Computed values

Task: estimate the r²SCAN+rVV10 result for wurtz-stannite Ag₂CdSnS₄.
Answer: mean atomic volume 24 Å³/atom

Q: What does r²SCAN+U give for double perovskite Ca₂FeOsO₆ (space group No. 14)?
A: The mean atomic volume is 11 Å³/atom.

Q: What does r2SCAN give for Ba₃NiON₂ (space group No. 123)?
A: The mean atomic volume is 21 Å³/atom.

Measurements on Cu2HgSnSe4 (I-42m) find a volume of 24.25 Å³/atom (diffraction).
Q: What does r2SCAN give for stannite-type Cu₂HgSnSe₄?
A: The mean atomic volume is 25 Å³/atom.

When YbO (Fm-3m) is measured, the volume is 14.35 Å³/atom (diffraction).
Task: estimate the r2SCAN result for rock-salt ytterbium(II) oxide.
Answer: mean atomic volume 14 Å³/atom

In the lab, PbFeO(BO3) (Pnma) shows a volume of 12.43 Å³/atom (diffraction).
Task: estimate the r²SCAN+U result for PbFeO(BO₃) (space group No. 62).
Answer: mean atomic volume 13 Å³/atom

Experimentally, YCI (C2/m) has a volume of 24.03 Å³/atom (diffraction).
Q: What does r²SCAN+rVV10 give for YCI (space group No. 12)?
A: The mean atomic volume is 25 Å³/atom.

Task: estimate the r2SCAN result for IrO(PO₄) (space group No. 15).
Answer: mean atomic volume 12 Å³/atom

Q: What does r2SCAN give for HgGa₄P₄Se (space group No. 160)?
A: The mean atomic volume is 22 Å³/atom.

Task: estimate the r2SCAN result for La₃GaO₆ (lanthanum gallium oxide) (space group No. 36).
Answer: mean atomic volume 16 Å³/atom

When Sc2(TeO3)3 (P21/c) is measured, the volume is 14.97 Å³/atom (298 K, diffraction).
Task: estimate the r2SCAN result for Sc₂(TeO₃)₃ (scandium(III) tellurite) (space group No. 14).
Answer: mean atomic volume 15 Å³/atom

As measured, Yb2IrGe2 (C2/m) has a volume of 19.61 Å³/atom (diffraction).
Task: estimate the r2SCAN result for Yb2IrGe2 (space group C2/m).
Answer: mean atomic volume 21 Å³/atom